DFT results

## Gd2Mn2Si5Ge (space group Amm2)
PET-OMat-S (machine-learned potential) results
volume: 17 Å³/atom

## trigonal MoCdInF<sub>6</sub> (space group P312, no. 149)
HISS results
volume: 19 Å³/atom

## trigonal La<sub>3</sub>P<sub>2</sub>S (space group P-3m1, no. 164)
r2SCAN+rVV10+SOC results
volume: 27 Å³/atom

## monoclinic BaYZnAg<sub>3</sub> (space group Cc, no. 9)
PET-OMat-S (machine-learned potential) results
volume: 26 Å³/atom

## C54 TiSi2 (space group Fddd)
PET-OMat-S (machine-learned potential) results
volume: 14 Å³/atom
experiment: volume = 14.14 Å³/atom (diffraction)

## monoclinic Ba<sub>4</sub>Au<sub>2</sub>AsP (space group P2/m, no. 10)
r2SCAN results
volume: 37 Å³/atom

## 1T-platinum disulfide (space group P-3m1, no. 164), under 6 GPa
PET-OMat-S+D3(BJ) (machine-learned potential) results
volume: 16 Å³/atom
experiment: PtS2 (P-3m1) at ambient pressure: volume = 18.26 Å³/atom (diffraction)

## monoclinic Ba<sub>4</sub>Sr<sub>6</sub>PdPt (space group C2/m, no. 12)
PBEsol results
remark: doubtful: it relaxed to a cell whose proportions differ from the given one's by over 8%
volume: 47 Å³/atom

## rhombohedral LaZnPO (space group R-3m, no. 166), -3% strain applied along the [11-20] axis
r2SCAN results
volume: 18 Å³/atom

## hexagonal La<sub>2</sub>Cu<sub>2</sub>GeSn (space group P-6m2, no. 187)
vdW-DF3-opt2 results
volume: 23 Å³/atom

## 1T-niobium diselenide
GFN1-xTB (tight binding) results
volume: 17 Å³/atom
experiment: NbSe2 (P-6m2): volume = 22.24 Å³/atom (diffraction)

## Ga5PAs2Sb2 (space group Imm2)
SOGGA results
volume: 24 Å³/atom

## BaHf2O6Sr (space group No. 44)
MACE-MPA-0 (machine-learned potential) results
volume: 14 Å³/atom

## tetragonal Y<sub>2</sub>PdRh (space group P4/mmm, no. 123)
BEEF-vdW results
volume: 21 Å³/atom

## MgZn4Se5 (space group I-4m2)
PBEsol results
volume: 23 Å³/atom

## monoclinic silica (space group C2, no. 5), -1.5% strain applied along the [100] axis
r2SCAN results
volume: 17 Å³/atom
experiment: unstrained SiO2 (P3221): volume = 12.56 Å³/atom (298 K, diffraction)